Calculated properties

According to MACE-MPA-0 (machine-learned potential), Ni7Pd in Fm-3m has a ΔEf of 0.0 eV/atom.
At the DFT-LDA level, Ge3SnS2Te2 in P4/mmm (under 1.5 GPa pressure) shows a volume of 23 Å³/atom.
According to rev-vdW-DF2, strontium magnesium iodide (SrMgI4) in R-3m has a crystallographic density Dx of 4.488 g cm⁻³, an average nearest-neighbor distance ⟨dNN⟩ of 2.995 Å, an a of 5.983 Å, a cell length c of 22.18 Å and an avg. NN distance at the Sr site (2 neighbors) of 3.214 Å.
According to rigid-ion Morse (force field), barium strontium zirconium oxide (BaSrZr2O6) in P4/mmm (under uniaxial strain of +2.4% in the [001] direction, other dimensions fixed) has a strain energy of 9.161 meV per atom and a uniaxial tensile stress (negative in compression) of 7.963 GPa.
According to DFT (PBEsol), LiSrLaNb3O9 in P3m1 (remark: doubtful: it includes the strain energy of another functional's geometry) has a ΔEf of -2.9 eV/atom.
According to DFT (PBEsol), mercury zinc sulfide (HgZn3S4) in P3m1 ((10-10)-plane biaxial strain: +2%) has a calculated energy band gap of 0.6 eV.
At the r2SCAN+D3(BJ) level, Sn2Te3S in Cm ((010)-plane biaxial strain: +3%) shows an a of 27.59 Å, a cell length b of 3.902 Å, a cell length c of 7.164 Å, a crystallographic density Dx of 5.794 g cm⁻³, an average nearest-neighbor distance ⟨dNN⟩ of 2.802 Å and a shortest center-to-vertex distance in the Te coordination polyhedron of 2.909 Å.
At the DFT-LDA level, sodium tin nitride (NaSnN) in P63mc shows a volume of 17 Å³/atom. As measured, it has a volume of 17.44 Å³/atom (220 K, diffraction).
At the GLLB-SC level, Cd4P6ICl in C2 shows an orientationally averaged effective hole mass (harmonic average) of 0.550 m₀.
According to GFN1-xTB (tight binding), indium gallium phosphide (InGa5P6) in Cm has a volume of 23 Å³/atom.
At the DFT (PBEsol) level, zinc-blende GaSb in F-43m shows a volume of 29 Å³/atom.
According to LAK, rock-salt ZrN in Fm-3m has a bulk modulus K of 251 GPa. Experimentally, it has a bulk modulus of 248 GPa.